crystal & symmetry & method & remark & result & observed \\
\hline
Ba8Ga10O41B12 & P-1 & HSE06 & - & calculated direct gap E_g^dir 5.57 eV; bandgap calculated with spin–orbit coupling (SOC) 5.53 eV & - \\
TlGeClF2 & P2_1/m & HSE06 & - & calculated direct gap E_g^dir 4.46 eV; bandgap calculated with spin–orbit coupling (SOC) 4.16 eV; calculated smallest direct gap including spin–orbit coupling (SOC) 4.30 eV & - \\
Sr2BaNa3As2P & Amm2 & HSE06 & - & calculated direct gap E_g^dir 1.76 eV; bandgap calculated with spin–orbit coupling (SOC) 1.74 eV & - \\
ScYSe3 & R3 & HSE06 & - & calculated direct gap E_g^dir 2.36 eV; bandgap calculated with spin–orbit coupling (SOC) 2.05 eV; calculated smallest direct gap including spin–orbit coupling (SOC) 2.22 eV & - \\
SrLa2ThN4 & Fmm2 & HSE06 & - & calculated direct gap E_g^dir 1.56 eV; bandgap calculated with spin–orbit coupling (SOC) 1.27 eV; calculated smallest direct gap including spin–orbit coupling (SOC) 1.27 eV & - \\
BiPaS4 & P2/m & r2SCAN+rVV10 & - & calculated direct gap E_g^dir 1.89 eV; bandgap calculated with spin–orbit coupling (SOC) 1.58 eV & - \\
Ba6Y2Ga4O15 & P2/c & HSE06 & - & calculated direct gap E_g^dir 5.33 eV; bandgap calculated with spin–orbit coupling (SOC) 5.32 eV & - \\
K2BiWO8P & Ibca & r2SCAN & - & calculated direct gap E_g^dir 4.64 eV; bandgap calculated with spin–orbit coupling (SOC) 3.95 eV & - \\
NaTbS2 & R-3m & HSE06 & 4f levels left out & calculated direct gap E_g^dir 4.03 eV & - \\
HfPu3Tl3S8 & R-3m & r2SCAN+rVV10 & - & calculated direct gap E_g^dir 0.82 eV; bandgap calculated with spin–orbit coupling (SOC) 0.61 eV & - \\
NaTbP4O12 & P21/c & HSE06 & 4f levels left out & calculated direct gap E_g^dir 7.71 eV & - \\
rock-salt BaO & - & GW (G₀W₀@r2SCAN) & - & calculated direct gap E_g^dir 3.84 eV; VBM quasiparticle weight Z 0.75; Z(CBM) 0.84; bandgap calculated with spin–orbit coupling (SOC) 3.81 eV; calculated smallest direct gap including spin–orbit coupling (SOC) 3.81 eV & smallest direct gap 3.98 eV (NaCl type, single crystal, 2 K, direct gap at X point), band gap 4.0 eV (rocksalt) \\
Rb3SmTm2S6 & C2/m & HSE06 & 4f levels left out & calculated direct gap E_g^dir 3.60 eV & - \\
ZnMgEuAs2 & P3m1 & HSE06 & - & calculated direct gap E_g^dir 0.96 eV & - \\
Y2ScSbO7 & Imma & HSE06 & - & calculated direct gap E_g^dir 4.92 eV; bandgap calculated with spin–orbit coupling (SOC) 4.74 eV; calculated smallest direct gap including spin–orbit coupling (SOC) 4.93 eV & - \\
Zn3TeSe2 & Cc & GW (G₀W₀@r2SCAN) & - & calculated direct gap E_g^dir 2.55 eV; VBM quasiparticle weight Z 0.78; Z(CBM) 0.80; bandgap calculated with spin–orbit coupling (SOC) 2.39 eV; calculated smallest direct gap including spin–orbit coupling (SOC) 2.39 eV & - \\
CdK3B5O10 & P2_1/c & HSE06 & - & calculated direct gap E_g^dir 5.73 eV; bandgap calculated with spin–orbit coupling (SOC) 5.67 eV & - \\
UBaLiN3 & P2_1/m & r2SCAN & - & calculated direct gap E_g^dir 1.15 eV; bandgap calculated with spin–orbit coupling (SOC) 0.99 eV & - \\
C12H14O4S & P21 & HSE06 & - & calculated direct gap E_g^dir 4.82 eV; bandgap calculated with spin–orbit coupling (SOC) 4.76 eV & - \\
AlRhNpO6 & P42nm & HSE06 & - & calculated direct gap E_g^dir 2.31 eV & - \\
Ga3Na4Si3O12Br sodalite & - & HSE06 & - & calculated direct gap E_g^dir 5.69 eV; bandgap calculated with spin–orbit coupling (SOC) 5.59 eV & - \\
GdTlP2S6 & P2_1 & r2SCAN+rVV10 & - & calculated direct gap E_g^dir 2.08 eV; bandgap calculated with spin–orbit coupling (SOC) 1.83 eV & - \\
Zn2CeRbBr8 & R-3 & HSE06 & - & calculated direct gap E_g^dir 4.18 eV & - \\
FeClF6 & P2_1 & HSE06 & - & calculated direct gap E_g^dir 5.08 eV & - \\
C24H20N2O10Pb2 & P-1 & HSE06 & - & calculated direct gap E_g^dir 4.64 eV; bandgap calculated with spin–orbit coupling (SOC) 4.44 eV; calculated smallest direct gap including spin–orbit coupling (SOC) 4.50 eV & - \\
RhBaKO3 & C2/m & r2SCAN & - & calculated direct gap E_g^dir 0.49 eV & - \\
Ta4Ti4Ba3O21 & C2/c & HSE06 & - & calculated direct gap E_g^dir 3.80 eV; bandgap calculated with spin–orbit coupling (SOC) 3.80 eV; calculated smallest direct gap including spin–orbit coupling (SOC) 3.80 eV & - \\
MoO3 & P-1 & r2SCAN & - & calculated direct gap E_g^dir 2.03 eV & MoO3 (orthorhombic alpha-MoO3, Pnma): smallest direct gap 3.2 eV (nanostructure, diffuse reflectance spectroscopy) \\
Ni2MgO3 & P-3m1 & GW (G₀W₀@r2SCAN) & - & calculated direct gap E_g^dir 4.60 eV; bandgap calculated with spin–orbit coupling (SOC) 4.42 eV; VBM quasiparticle weight Z 0.67; Z(CBM) 0.81 & - \\
RuPr3O7 & Amm2 & HSE06 & 4f levels left out & calculated direct gap E_g^dir 2.60 eV & - \\
C18H12CuN6S4 & P-1 & r2SCAN+rVV10 & - & calculated direct gap E_g^dir 1.08 eV & - \\
Na10Se4S & I4/m & HSE06 & - & calculated direct gap E_g^dir 3.13 eV; bandgap calculated with spin–orbit coupling (SOC) 3.02 eV; calculated smallest direct gap including spin–orbit coupling (SOC) 3.02 eV & - \\